cubic Co₃Fe (space group Pm-3m, #221), same cell size and shape as Pt₃Fe / PET-OMat-S (machine-learned potential) / lowest Γ-point phonon frequency excluding acoustic modes (imaginary reported as negative): -30.97 cm^-1
tetragonal Fe₃Ni₂ (space group P4/mmm, #123) / SevenNet-l3i5 (machine-learned potential) / ΔH_f: -0.06 eV/atom
trigonal WCrS₂Se₂ (space group P3m1, #156), -2% (0001) biaxial strain / PBE+D3(BJ) / volume per atom: 17.2 Å3/atom
tetragonal CoNi₄Si₁₀ (space group I4/mmm, #139), uniaxially strained by -3% along [100], zero transverse strain / DFT (PBEsol) / E_strain: 9.976 meV per atom / applied uniaxial stress (σ > 0 for tension): -8.507 GPa
monoclinic ZrTi₄N₅ (space group C2/m, #12) / DFT-LDA / computed E_gap: 0.00 eV
ScInGaN3 (space group Imm2) / SCAN (remark: doubtful: it includes the strain energy of another functional's geometry) / ΔH_f: -0.81 eV/atom
trigonal InGa₂Sb₂Bi (space group P3m1, #156) / PET-OMAD-S (machine-learned potential) / ΔH_f: -0.04 eV/atom
tetragonal strontium titanium trioxide (space group I4/mcm, #140), -2% (001) biaxial strain / DFT (PBE) (remark: doubtful) / electron band mass: 0.68 mₑ [expt.: unstrained SrTiO3 (I4/mcm): electron mass = 1.5 m_e (single crystal, quantum oscillations)]
cubic LiPdGa₂ (space group Fm-3m, #225) / PET-OMat-S (machine-learned potential) / lowest Γ-point phonon frequency excluding acoustic modes (imaginary reported as negative): 132.9 cm^-1
orthorhombic EuAg₃Hg₂ (space group Cmmm, #65) / SevenNet-0 (machine-learned potential) / bulk modulus: 59 GPa
orthorhombic Ti₂CSi (space group Pmmn, #59), at 3 GPa / r2SCAN+SOC / electronic density of states near the Fermi level (within about 0.2 eV): 0.347 states/eV per atom
trigonal TaSi₂CGe₂ (space group P3m1, #156), -4.5% (0001) biaxial strain / MACE-MPA-0 (machine-learned potential) / volume per atom: 16.8 Å3/atom